First-principles data

Formula & Space group & System & Theory & Remark & Volume [Å3/atom] & experiment \\
\hline
orthorhombic NaAgO & Pnma & at 8 GPa & r2SCAN meta-GGA & - & 12.8 & NaAgO (I-4m2) at ambient pressure: volume = 17.37 Å³/atom (diffraction) \\
trigonal Zn5HgS3Te3 & P3m1 & - & Stillinger-Weber (force field) & - & 25.0 & - \\
tetrataenite (NiFe) & - & +1% biaxial strain in the (001) plane & PET-OMat-S (machine-learned potential) & - & 11.3 & unstrained NiFe (P4/mmm): volume = 11.49 Å³/atom (diffraction) \\
zinc telluride & - & +1% biaxial strain in the (001) plane & DFT (PBE) & - & 29.8 & unstrained ZnTe (F-43m): volume = 28.22 Å³/atom (diffraction) \\
TaNbTe8 & P422 & - & DFT (PBEsol) & - & 28.5 & - \\
tetragonal HfGeZr2O8 & I-42m & - & MACE-MPA-0 (machine-learned potential) & - & 11.3 & - \\
hexagonal diamond Si & P63/mmc & - & spline MEAM (force field) & - & 20.1 & Si (Fd-3m): volume = 20.02 Å³/atom (diffraction) \\
rhombohedral ZnAl & R-3m & - & PBE+D3 & - & 15.2 & - \\
tetragonal BaCaTi2O6 & P4mm & +1% biaxial strain in the (001) plane & rigid-ion Morse (force field) & doubtful: it relaxed to a cell whose proportions differ from the given one's by over 8% & 12.2 & - \\
trigonal Nb2Mo2S5Se3 & P3m1 & - & PBE+D3(BJ) & - & 18.9 & - \\
NiAs-type magnesium telluride & P6_3/mmc & +2% biaxial strain in the (10-10) plane & revPBE & - & 28.0 & unstrained MgTe (P63mc): volume = 32.42 Å³/atom (diffraction) \\
trigonal Hg2H & P-3m1 & - & DFT (PBEsol) & - & 17.3 & - \\
trigonal Nb2VN3 & P-3m1 & - & PET-MAD-S 1.6 (machine-learned potential) & - & 10.1 & - \\
tetragonal EuGa4 & I4/mmm & +4.5% biaxial strain in the (001) plane & PET-OMat-S (machine-learned potential) & - & 21.9 & unstrained EuGa4 (I4/mmm): volume = 20.94 Å³/atom (diffraction) \\
tetragonal FePtNi6 & P4/mmm & - & SevenNet-0 (machine-learned potential) & - & 11.5 & - \\
Sm6CoNiSn & Immm & - & DFT (PBE) & - & 26.9 & - \\
Na2MnZnSb2 & P-4m2 & +2% biaxial strain in the (001) plane & SevenNet-0 (machine-learned potential) & - & 25.5 & - \\
Zr2AlC MAX phase & P63/mmc & - & SevenNet-0 (machine-learned potential) & - & 17.6 & - \\
monoclinic MgZnTe2 & Pm & - & PET-OMat-S (machine-learned potential) & - & 32.0 & - \\
h-boron nitride & - & +1.5% uniaxial strain along [1-100] & DFT-LDA & - & 8.6 & unstrained BN (P63/mmc): volume = 9.04 Å³/atom (diffraction) \\
PtNi3GeSi3 & Pm & at 4 GPa & DFT (PBEsol) & - & 12.7 & - \\
Zn2SSe & P-4m2 & -1.5% biaxial strain in the (100) plane & DFT (PBEsol) & - & 20.4 & - \\
Sb2Te3 & R-3m & -1.5% biaxial strain in the (0001) plane & PET-MAD-S 1.6+D3(BJ) (machine-learned potential) & - & 32.3 & unstrained Sb2Te3 (R-3m): volume = 31.24 Å³/atom (diffraction) \\
marcasite-type osmium diphosphide & - & - & DFT (PBE) & - & 15.0 & volume = 14.64 Å³/atom (diffraction) \\